Simulation summary

Q: What does HSE06 hybrid DFT give for ScInAuAl in #47 (remark: doubtful)?
A: The mean carrier speed at the Fermi energy is 8.467 10⁵ m/s.

Q: What does r2SCAN meta-GGA give for Zn4SSe2Te in #121 (-2% uniaxial strain along [001]) (remark: without LO-TO splitting)?
A: The highest-frequency Γ mode without LO–TO splitting is 295 cm^-1.

Q: What does r2SCAN meta-GGA give for ZrTiAs in #139 (at 10 GPa)?
A: The density of states within about 0.2 eV of the Fermi energy is 0.456 states/eV per atom.

Q: What does vdW-DF3-opt1 give for AsSBr in #11?
A: The formation energy from the elements is -0.48 eV per atom.

Q: What does DFT (PBEsol) give for Na2PbGeSe4 in #8?
A: The min. optical phonon freq. at Γ (imag. as negative) is 35.48 cm^-1.

Q: What does rev-vdW-DF2 give for Sn2SiGe2 in #160 (at 8 GPa)?
A: The density of states within about 0.2 eV of the Fermi energy is 0.120 states/eV per atom.

Task: estimate the TASK result for wolframite-type magnesium molybdate (-1.2% biaxial strain in the (001) plane).
Answer: calculated energy gap 3.28 eV
When MgMoO4 (C2/m) is measured, the optical gap is 4.97 eV (the energy at which the edge's Urbach tails converge, from 100 to 500 K, by optical absorption, on a single crystal).

Q: What does DFT-LDA give for Cs2TeCl2Br4 in #139?
A: The formation energy from the elements is -1.47 eV per atom.